## K2Hf2O5 in Pnna, -2.25% biaxial strain in the (001) plane
PBEsol results
volume: 14.5 Å³ per atom

## CdSnS$_{2}$ in #123
PBEsol results
volume: 21.6 Å³ per atom

## MnIrO$_{4}$ in #65
PET-OMat-S (machine-learned potential) results
remark: not the ground state
volume: 11.2 Å³ per atom

## ordered Ta$_{0.75}$Nb$_{0.25}$C in #65
MS2 results
volume: 11.1 Å³ per atom

## Al2Ge4O11 in P-1
MACE-MPA-0+D3(BJ) (machine-learned potential) results
volume: 14.0 Å³ per atom

## AlInZn$_{3}$O$_{6}$ in #160, biaxially strained by -1% in the (0001) plane
LDA results
volume: 11.1 Å³ per atom

## MgZnO2 in P-4m2, -2% biaxial strain in the (001) plane
SevenNet-l3i5+D3(BJ) (machine-learned potential) results
volume: 11.9 Å³ per atom

## Nb$_{2}$Hf$_{3}$N$_{5}$ in #166, under uniaxial strain of +1% in the [1$\bar{1}$00] direction
PET-OMat-S (machine-learned potential) results
volume: 11.4 Å³ per atom

## W2MoO9 in Cmmm, at 5 GPa
MACE-MPA-0 (machine-learned potential) results
volume: 15.2 Å³ per atom

## PbSn4Se5 in I4/mmm, +1.2% biaxial strain in the (001) plane
PET-MAD-S 1.6 (machine-learned potential) results
volume: 28.5 Å³ per atom

## Ni$_{3}$VTmB in #191
PBE results
volume: 12.7 Å³ per atom

## Ga$_{8}$P$_{3}$NAs$_{4}$ in #160, biaxially strained by +0.75% in the (0001) plane
PBEsol results
volume: 20.3 Å³ per atom

## Pb$_{2}$AsI in #38
LDA results
volume: 30.5 Å³ per atom

## TlCsP$_{2}$S$_{6}$ in #44, biaxially strained by -2.4% in the (100) plane
PET-OMAD-S (machine-learned potential) results
volume: 25.8 Å³ per atom

## BiAgEu in #194, biaxially strained by +1% in the (0001) plane
PET-OMat-S (machine-learned potential) results
volume: 29.3 Å³ per atom
lab value: unstrained BiAgEu (P63/mmc): volume 27.94 Å³/atom (diffraction)

## CoGe in R-3m
PET-OMat-S (machine-learned potential) results
volume: 12.9 Å³ per atom